Computed values

Compound; Symmetry; System; experimental value; Method; Remark; Result
V3Te2; I4/mmm; Se_Te defect, substitution level 1/10; -; r2SCAN+D3(BJ); -; D(E) averaged from about 0.4 eV below to about 0.4 eV above E_F 0.681 states/eV per atom
ordered Mg0.25Cd0.625Zn0.125S; Cm; Mg_i^{0} defect, 32-atom supercell; -; HSE06; -; "calculated largest gap near E_F 1.422 eV; calculated gap between the highest occupied and lowest unoccupied levels 1.422 eV"
RhAsTe; -; thin film exposing the (001) face, thickness t ≈ 12 Å; -; LDA; -; CBM depth below vacuum 4.92 eV
LiLuTe2(11-20); R-3m; 10.5 Å thick layer; -; HSE06; -; E_vac − E_VBM 5.16 eV
FePd4CoPt3; Cm; -; -; r2SCAN; -; net magnetic moment μ 0.85 μ_B/atom
Ti2CF2; P-3m1; -; -; LDA; -; D(E) averaged from about 0.2 eV below to about 0.2 eV above E_F 0.364 states/eV per atom
Co2PtNi2(001); C2/m; 12.1 Å thick layer; -; HSE06; doubtful: the run may have ended in a false, metastable or unconverged electronic or spin state; net magnetic moment μ 1.25 μ_B/atom
MnCoGe; P-62m; -; -; r2SCAN; doubtful: it relaxed to a cell whose proportions differ from the given one's by over 8%; "D(E) averaged from about 0.2 eV below to about 0.2 eV above E_F 0.260 states/eV per atom; spin polarization near E_F 38.72 %; G_Hill 57.57 GPa; Hill-averaged Young's modulus 151.8 GPa; second-order elastic constant C11 228.0 GPa; second-order elastic constant C12 92.60 GPa"
YSeF; P-6m2; -; -; WC; -; "second-order elastic constant C13 44.95 GPa; second-order elastic constant C33 166.1 GPa; second-order elastic constant C44 48.19 GPa; Poisson's ratio (Hill) 0.284"
Ag2PO4; I4/mmm; -; -; r2SCAN; -; "a 7.296 Å; c-axis length 8.998 Å"
BaBiO3; R3; Sn_Bi defect (site 2 of 2), substitution level 1/8; -; HSE06; -; "average distance from the dopant site to its 6 nearest neighbors 2.100 Å; volume change per atom -0.939 %"
YFePd6; P4/mmm; V_Fe^{0} defect, 32-atom supercell; -; HSE06; -; "D(E) averaged from about 0.4 eV below to about 0.4 eV above E_F 0.419 states/eV per atom; spin polarization near E_F -38.86 %; M_tot per cell 14.98 Bohr magnetons; maximum local spin moment 3.939 Bohr magnetons"
1T-VTe2; -; Sb_V defect, substitution level 1/9; -; HSE06+D3(BJ); -; "D(E) averaged from about 0.4 eV below to about 0.4 eV above E_F 0.315 states/eV per atom; spin polarization near E_F 19.19 %; M_tot per cell 11.72 Bohr magnetons; maximum local spin moment 1.913 Bohr magnetons"
RaCd2P2; I4/mmm; -; -; PBEsol; -; "second-order elastic constant C44 16.45 GPa; Poisson's ratio (Hill) 0.289; longitudinal sound speed in the polycrystalline material 3.531 km s⁻¹; shear sound speed (polycrystalline) 1.925 km s⁻¹; θ_D^el 219.7 K"
AlN; Fm-3m; -; AlN (P63mc): volume 10.43 Å³/atom (diffraction); HSE06; -; average volume per atom 8.2 A^3/atom
PbZr3O7; P21/m; P_O defect (site 6 of 7), substitution level 1/28; -; DD-RSH-CAM; doubtful; calculated largest gap near E_F 2.599 eV